r2SCAN predicts that the Zn$_\text{Ni}$ defect in Ca$_{4}$Ni in R-3m (1-in-7 replacement) has a unit-cell parameter a of 7.940 Å, a length of lattice vector c of 9.720 Å, an average bond length at the dopant site (6 nearest neighbors) of 2.951 Å and a relative change in mean atomic volume of 2.014 %.

PBEsol predicts that a (100)-oriented YTaO$_{4}$ surface in Pmn2$_{1}$ (slab thickness = 3.5 Å) has an E$_{surf}$ of 0.74 J m-2.

BEEF-vdW predicts that a (11-20)-oriented Ca$_{2}$Cu$_{2}$PAs surface in P-6m2 (slab thickness = 8.1 Å) has an ionization potential (IP) of 4.04 eV.

LDA gives the Lu$_\text{La}$ defect (8-fold site) in monoclinic La$_{2}$SiO$_{5}$ (1-in-8 replacement) (remark: doubtful: it includes the strain energy of another functional's geometry) a substitution energy of 0.60 eV.

rVV10 predicts that the neutral Al$_\text{La}$ defect in La$_{2}$CuZn$_{4}$Al$_{3}$ in P-4m2 (30-site supercell) has an electronic DOS in a window of about ±0.4 eV centered on the Fermi energy of 0.450 states/eV per atom.

evGW0@PBEsol gives Ga$_{3}$Al$_{2}$As$_{3}$PSb in C2 a theoretical band-gap energy of 1.45 eV.

AM05 gives Ti3VIn2 in Amm2 an electronic DOS in a window of about ±0.4 eV centered on the Fermi energy of 1.155 states/eV per atom, a spin polarization around the Fermi energy of -0.56 % and a maximum local spin moment of 0.797 Bohr magnetons.

HSE06 gives the neutral V$_\text{As}$ defect (site 3 of 3) in La$_{2}$RuPt$_{3}$As$_{4}$ in P-4m2 (pure-element reservoirs, 30-atom supercell) (remark: doubtful: it includes the strain energy of another functional's geometry) an E$_{form}$ of 3.43 eV.

PBEsol gives WIrRh in P21/m a θ$_{D}$ from the mean sound velocity of 427.7 K.

HSE06 gives a (11-20) film of NbRuCo (about 8 Å thick) a work function Φ of 4.66 eV.

BEEF-vdW predicts that the neutral W$_\text{Cr}$ defect (next to 8 Cr) in WCr$_{3}$ in Fm-3m (32-site supercell) has a spin polarization around the Fermi energy of -7.78 % and a maximum local spin moment of 0.606 Bohr magnetons.

PET-MAD-S 1.6 (machine-learned potential) predicts that a (11-20)-oriented ZnSn$_{2}$Bi surface in R3m (slab thickness = 4.4 Å) has an E$_{surf}$ of 0.24 J m-2.

PBEsol gives Ti$_{5}$V$_{7}$ in P-3m1 a theoretical band-gap energy of 0.00 eV.

PBEsol gives TiAl4 in I4/m a cell volume per atom of 15.9 A^3/atom.

HSE06 predicts that a (100)-oriented PbFCl-type GdOCl surface (slab thickness = 9.7 Å) has a maximum local spin moment of 6.850 Bohr magnetons.

SOGGA gives the Lu$_\text{Zr}$ defect in ZrWTi$_{3}$C$_{5}$ in R3m (1-in-4 replacement) an electronic DOS in a window of about ±0.4 eV centered on the Fermi energy of 0.264 states/eV per atom.

r²SCAN+D3(BJ) predicts that Cl substituting for Se in stannite Cu2HgSnSe4 in I-42m (1 in 16) has a total spin moment m$_{s}$ of the cell of 0.933 Bohr magnetons and a maximum local spin moment of 0.143 Bohr magnetons.

PBEsol gives PbSiGe$_{3}$O$_{9}$ in P-6c2 (remark: doubtful) a reciprocal of the direction-averaged inverse hole effective mass of 3.290 m0.

PBEsol gives the neutral V$_\text{Au}$ defect in NaAu$_{3}$HfTe$_{4}$ in P-43m (pure-element reservoirs, 36-atom supercell) an E$_{form}$ of 0.72 eV.

PBEsol gives TaAl in P6$_{3}$/mmc an electronic DOS in a window of about ±0.2 eV centered on the Fermi energy of 0.480 states/eV per atom and an average Fermi velocity of 5.932 10⁵ m/s.

GAM predicts that the (100) surface of BaPtSi3 in I4mm (6.6 Å film) has an electronic DOS in a window of about ±0.2 eV centered on the Fermi energy of 0.513 states/eV per atom.

r2SCAN predicts that Fe$_{2}$Pd$_{9}$Bi in P4/mmm has a unit-cell parameter a of 3.953 Å and a length of lattice vector c of 11.79 Å.

BEEF-vdW predicts that the Al$_\text{B}$ defect in La$_{2}$RhNiB$_{2}$N$_{2}$ in P-4m2 (12.5% Al-doped) has an electronic DOS in a window of about ±0.4 eV centered on the Fermi energy of 0.353 states/eV per atom.

r²SCAN+rVV10 gives FeGe$_{5}$N$_{6}$O$_{3}$ in P1 (middle dopant–dopant configuration) a theoretical largest gap near E$_{F}$ of 1.045 eV and a theoretical electronic gap between occupied and empty levels of 0.258 eV.

TASK gives the Mn$_\text{V}$ defect (site 1 of 3) in Ti$_{5}$V$_{3}$Al$_{2}$N$_{6}$ in P3m1 (11.1% Mn-doped) (remark: doubtful) a spin polarization around the Fermi energy of 9.48 %, a total spin moment m$_{s}$ of the cell of 6.162 Bohr magnetons and a maximum local spin moment of 4.103 Bohr magnetons.

HISS+SOC predicts that a (010)-oriented Rb$_{2}$AgNbS$_{4}$ surface in Fddd (slab thickness = 10.1 Å) has a CBM depth below vacuum of 3.09 eV.

PBEsol predicts that the Ta$_\text{Sc}$ defect in LaSc$_{2}$Ga$_{2}$ in I4/mmm (1-in-10 replacement) has an electronic DOS in a window of about ±0.4 eV centered on the Fermi energy of 1.018 states/eV per atom.

r²SCAN+D4 gives Sr$_{3}$MgC$_{8}$ in Cm (remark: doubtful: it includes the strain energy of another functional's geometry) an alloy formation enthalpy from the C2/m parent compounds MgC$_{2}$ and SrC$_{2}$ of 44.37 meV atom⁻¹.

vdW-DF-C09 gives a neutral Si vacancy (site 1 of 4) in PbSi2C3 in P3m1 (36-atom cell, from the pure elements) (remark: doubtful: it includes the strain energy of another functional's geometry) an E$_{form}$ of 1.92 eV.

PBEsol gives the Re$_\text{Si}$ defect in Si (1-in-32 replacement) a theoretical largest gap near E$_{F}$ of 0.580 eV and a theoretical electronic gap between occupied and empty levels of 0.000 eV. Measurements on undoped Si (diamond cubic, Fd-3m) find a band gap of 1.12 eV (300 K, absorptance spectroscopy with Tauc analysis).

r2SCAN predicts that the Al$_\text{Mn}$ defect in Mg$_{3}$MnO$_{4}$ in Cmmm (1-in-8 replacement) (remark: doubtful: the moment doesn't fit the electron count, so bands are partly filled on this k-mesh) has a total spin moment m$_{s}$ of the cell of 5.192 Bohr magnetons and a maximum local spin moment of 4.337 Bohr magnetons.

r2SCAN predicts that TaPd$_{2}$Au$_{6}$ in C2/m has a minimum interatomic distance of 2.787 Å.